Computed values

r2SCAN gives Ni3Au2AgPb2 (Amm2) a volume per atom of 18 A^3/atom.
rev-vdW-DF2 gives Hf2Sn2SSe7 (P3m1) a volume per atom of 25 A^3/atom.
r2SCAN gives IrNiSi4 (R-3m) (uniaxially strained by +1.6% along [0001]) a volume per atom of 14 A^3/atom.
LDA predicts that Ba3CdO4 (Cmmm) has a volume per atom of 18 A^3/atom.
PBEsol gives Ba4CuAgAu2O8 (I4/mmm) (under 2.5 GPa pressure) a volume per atom of 17 A^3/atom.
PBEsol gives CaGa4O7 (C2/c) a volume per atom of 14 A^3/atom. When it is measured, the volume is 13.36 Å³/atom (diffraction).
r2SCAN gives CoNi2In3 (P4/mmm) a volume per atom of 15 A^3/atom.
GAM gives Zr2C (Pnma) a volume per atom of 17 A^3/atom.